Calculated properties

* monoclinic GaCsTe2 (C2/c): HSE theoretical lowest direct bandgap 2.38 eV
* orthorhombic TaSbO4 (Pna2_1): HSE theoretical lowest direct bandgap 4.16 eV, theoretical E_gap with SO coupling 4.08 eV; vs expt.: band gap 3.7 eV (powder, diffuse reflectance)
* orthorhombic ordered Ga0.5Al0.5ICl (Cmcm): r²SCAN+D4 theoretical lowest direct bandgap 3.96 eV
* rhombohedral Ba5Se3Cl4 (R-3m): HSE theoretical lowest direct bandgap 3.89 eV